First-principles data

2H-MoTe2 was studied in r²SCAN+rVV10, where its ΔH_f equals -0.31 eV atom⁻¹. Experimentally, MoTe2 (P21/m) has a formation enthalpy of -84 kJ/mol (powder, 298.15 K, quoted from O'Hare and Hope). Within r²SCAN, CsTlIn2I4 (P2/m) (+1% uniaxial strain along [010], other dimensions held) (remark: without LO-TO splitting) is found to have a top zone-centre optical mode of 77 cm^-1. rhombohedral Li2HfCl6 (R-3, no. 148) was studied in r²SCAN+D3(BJ)-ATM, where its ΔH_f equals -2.17 eV atom⁻¹. HfV2Mo3 (Cmmm) was studied in r²SCAN, where its λ_e-ph equals 0.669 and its electron mean free path (EMFP) at room temperature equals 4.551 nm. Within MS1, rhombohedral CsZn2BO3Cl2 (R32, no. 155) is found to have a calculated E_gap of 4.24 eV. Within r²SCAN+D3(BJ), trigonal HfZrTiS6 (P3m1, no. 156) (-1.5% axial strain in the [11-20] direction) is found to have an energy difference ΔE with respect to the unstrained lattice of 2.186 meV per atom and a uniaxial stress σ (positive in tension) of -2.205 GPa. PbGeTeO6 (P312) was studied in MGGAC, where its CBM effective mass equals 0.42 m_e. Within HSE06, cubic TiCr2 (Fd-3m, no. 227) ((001) biaxial strain, ε = -1.5%) is found to have a V/N of 12.8 Å³/atom. As measured, unstrained TiCr2 (P63/mmc) has a volume of 14.05 Å³/atom (diffraction).